Simulation summary

Crystal & Symmetry & Case & Method & Result & expt. \\
\hline
monoclinic Ga$_{4}$N$_{3}$F$_{3}$ & C2, No. 5 & lattice fixed to that of Al$_{4}$N$_{3}$F$_{3}$ & GGA-PBEsol & mean distance to the nearest neighbour 1.891 Å; mean distance from the Ga site to its first shell of neighbours 1.972 Å & - \\
tetragonal TiMoN & I$\bar{4}$m2, No. 119 & -1.6% (001) biaxial strain & GGA-PBE & density of states within about 0.2 eV of the Fermi level 0.598 states/eV per atom; energy relative to the unstrained cell 9.186 meV/atom; mean in-plane stress, positive in tension -7.391 GPa & - \\
Heusler Ni$_{2}$MnSn & Fm$\bar{3}$m, No. 225 & +0.8% (111) biaxial strain & GGA-PBEsol & density of states within about 0.2 eV of the Fermi level 0.656 states/eV per atom; mean Fermi velocity 4.369 10⁵ m/s; spin polarisation near the Fermi level -27.87 %; largest spin moment on one atom 3.380 μB; energy relative to the unstrained cell 1.507 meV/atom; mean in-plane stress, positive in tension 2.489 GPa & - \\
monoclinic K$_{3}$GaS$_{3}$ & P2$_{1}$/c, No. 14 & - & PET-OMat-S (machine-learned potential) & volume 29.1 Å³ per atom & - \\
monoclinic ScAl$_{3}$O$_{6}$ & Cm, No. 8 & - & mBJ & hole mass (harmonic mean over directions) 2.586 m_e & - \\
rutile TiO$_{2}$ & P4$_{2}$/mnm, No. 136 & - & r²SCAN & volume 10.4 Å³ per atom & volume = 10.41 Å³/atom (diffraction) \\
orthorhombic CrTi$_{2}$HfN$_{4}$ & Pmmm, No. 47 & +2% (001) biaxial strain & GGA-PBEsol & density of states within about 0.2 eV of the Fermi level 0.402 states/eV per atom; spin polarisation near the Fermi level -5.30 %; largest spin moment on one atom 1.867 μB; energy relative to the unstrained cell 13.19 meV/atom; mean in-plane stress, positive in tension 10.83 GPa & - \\
trigonal AlGa$_{2}$N$_{3}$ & P$\bar{3}$m1, No. 164 & - & MACE-MPA-0 (machine-learned potential) & volume 9.3 Å³ per atom & - \\
orthorhombic Hf$_{3}$ZrO$_{8}$ & Pmm2, No. 25 & 6 GPa & GGA-PBE & volume 10.8 Å³ per atom & - \\
Na2TiF6 & P-3m1 & - & GW (G₀W₀@PBE) & computed smallest direct gap 8.845 eV & - \\
trigonal TiTaNbC$_{3}$ & P$\bar{3}$m1, No. 164 & - & GGA-PBEsol & lattice constant a 3.114 Å; lattice constant c 15.21 Å; density 9.299 g/cm³; mean distance to the nearest neighbour 2.191 Å; shortest distance from Ti to its first shell of neighbours 2.167 Å; longest distance from Ti to its first shell of neighbours 2.190 Å & - \\
TaAs & I41md & +3% biaxial strain in the (110) plane & GGA-PBEsol & volume 17.9 Å³ per atom & - \\
orthorhombic In$_{3}$SbBi$_{2}$ & Pmm2, No. 25 & +2% (001) biaxial strain & GGA-PBE & computed band gap 0.00 eV & - \\
tetragonal ZrSi$_{6}$C$_{7}$ & I$\bar{4}$m2, No. 119 & - & GGA-PBE & volume 11.3 Å³ per atom & - \\
Ni6Li6Zn2SnGe & Fmm2 & - & PET-OMat-S (machine-learned potential) & shear modulus (Hill average) 37.02 GPa; Young's modulus (Hill average) 96.67 GPa & - \\
rhombohedral CsGeBr$_{3}$ & - & - & GGA-PBE & density 3.906 g/cm³; mean distance to the nearest neighbour 2.865 Å; lattice constant a 8.015 Å; lattice constant c 10.21 Å; mean distance from the Br site to its first shell of neighbours 2.579 Å & a = 7.899, c = 9.998 Å (powder X-ray diffraction) \\